Computed values

compound & symmetry & case & measured & functional & remark & total magnetic moment per atom [Bohr magnetons per atom] \\
\hline
hexagonal La$_2$ScFeO$_6$ & No. 187 & same cell size and shape as La$_2$ScAlO$_6$ & - & HSE06 & - & 0.50 \\
spinel V$_3$O$_4$ & - & +2.4% equibiaxial strain in (001), other strain components zero & - & AM05 & - & 0.95 \\
tetragonal Ba$_2$FeNbO$_6$ & No. 123 & - & - & r2SCAN & not the ground state & 0.48 \\
hexagonal NiPt & No. 187 & - & Ni0.5Pt0.5 (alloy, Fm-3m): saturation moment per atom = 0.22 μB (average moment per atom) & LDA & - & 0.53 \\
LiMnPO4 & Pnma & - & - & SCAN & not the ground state & 0.71 \\
CoCu & P-6m2 & - & - & WC & - & 0.78 \\
hexagonal Zr$_5$Co$_3$B & No. 193 & - & - & PBE & - & 0.00 \\
trigonal Cr$_5$Fe$_3$O$_{14}$ & No. 157 & - & - & r2SCAN & - & 0.91 \\
orthorhombic Li$_5$CoOF$_5$ & No. 65 & - & - & PBE+U & - & 0.25 \\
tetragonal EuVSe$_4$ & No. 141 & - & - & PBEsol & - & 1.02 \\
tetragonal CeLaSb$_2$Te$_2$ & No. 99 & -1.5% strain applied along the [100] axis & - & r2SCAN & - & 0.12 \\
orthorhombic Zr$_2$WVO$_8$ & No. 65 & biaxially strained by -1% in the (001) plane & - & r2SCAN & - & 0.25 \\
monoclinic MnFe$_3$Ni$_4$ & No. 10 & - & - & LDA (VWN) & - & 1.37 \\
rhombohedral Y$_4$Ni$_9$Ga$_5$ & No. 166 & - & - & PBE & - & 0.00 \\
cubic PdCuNiSn & No. 216 & same cell size and shape as AgCuNiSn & - & PBE & - & 0.00 \\
monoclinic Li$_2$Fe$_4$OF$_8$ & No. 9 & - & - & r2SCAN & - & 0.00 \\
monoclinic Ca$_3$MnO$_4$ & No. 12 & biaxially strained by +0.5% in the (010) plane & - & LDA+U & - & 0.62 \\
hexagonal RhCo & No. 187 & biaxially strained by +3% in the (0001) plane & - & LDA & - & 1.26 \\
hcp Tm & P63/mmc & +1.5% biaxial strain in the (0001) plane & unstrained Tm (P63/mmc): saturation moment per atom = 7.14 μB (extrapolated to 0 K) & LDA & - & 1.12 \\
rhombohedral Mn$_2$STe & No. 166 & +2.4% strain applied along the [0001] axis & - & PBE & - & 0.00 \\
cubic MgV$_4$O$_8$ & No. 216 & - & - & LDA & - & 0.41 \\
FePd & P3m1 & - & Fe0.5Pd0.5 (alloy, Fm-3m): saturation moment per atom = 1.586 μB & vdW-DF-C09 & - & 1.56 \\
FeCo & C2/m & on the lattice of RuCo & unstrained Fe0.5Co0.5 (Pm-3m): saturation moment per atom = 2.42 μB (magnetization) & PBE & - & 2.22 \\
triclinic CrPt$_2$CoO$_4$ & No. 2 & biaxially strained by +0.8% in the (010) plane & - & PBEsol & - & 0.00 \\
MnFeGe2 & P6/mmm & +1% biaxial strain in the (0001) plane, other dimensions held & - & PBE & - & 0.74 \\
orthorhombic ZrCo$_7$Si$_8$ & No. 47 & - & - & PBEsol & - & 0.07 \\
La5CoGe3 & P63/mcm & - & - & PBE & - & 0.00 \\
L12 FePd$_3$ & - & - & saturation moment per atom = 1.1 μB (Cu3Au type, polycrystal, atomically ordered, extrapolated to 0 K, magnetisation) & r2SCAN & - & 1.11 \\
trigonal TiPtSe$_2$Te$_2$ & No. 164 & - & - & LDA & - & 0.03 \\
rhombohedral K$_4$CrPtF$_{12}$ & No. 166 & - & - & HSE06 & - & 0.11 \\
hexagonal MnRuAs & No. 189 & under an applied pressure of 6 GPa & MnRuAs (P-62m) at ambient pressure: saturation moment per atom = 1.32 μB (powder, saturation magnetization) & PBEsol & - & 1.29 \\
SrMnO3 & P63/mmc & - & - & PBEsol+U & - & 0.60 \\